First-principles data

crystal  symmetry  case  theory  result  experiment
TiMo2S4Te2  P3m1, #156  -  r2SCAN+D3(BJ)  mean density of states in a window of roughly ±0.2 eV centred on E_F 0.362 states/eV per atom  -
Ir5Pd  P4/mmm, #123  -  GAM  mean density of states in a window of roughly ±0.2 eV centred on E_F 1.208 states/eV per atom  -
Al3B3P4As2  P3m1, #156  -  DFT-r2SCAN  calculated electronic band gap 0.64 eV  -
V2Pt3  I4/mmm, #139  -  optB88-vdW  mean density of states in a window of roughly ±0.2 eV centred on E_F 0.730 states/eV per atom  -
Pt  R-3m, #166  +1% biaxial strain in the (0001) plane  MEAM (force field)  cell volume per atom 15.2 A^3/atom  unstrained Pt (Fm-3m): volume = 15.08 Å³/atom (diffraction)
ordered Cd0.6Hg0.4S0.6Te0.4  I-4m2, #119  -  DFT-r2SCAN  cell volume per atom 29.3 A^3/atom  -
ordered GaP0.5As0.25Sb0.25  P3m1, #156  -1.5% biaxial strain in the (0001) plane  r2SCANh  calculated smallest direct gap 0.541 eV  -
MnFe5GeGa  Amm2, #38  +1.5% uniaxial strain along [010], other dimensions held  DFT-HSE06  mean density of states in a window of roughly ±0.2 eV centred on E_F 0.323 states/eV per atom; spin polarisation of the electronic states near the Fermi level -18.00 %; largest on-site spin moment 4.018 Bohr magnetons  -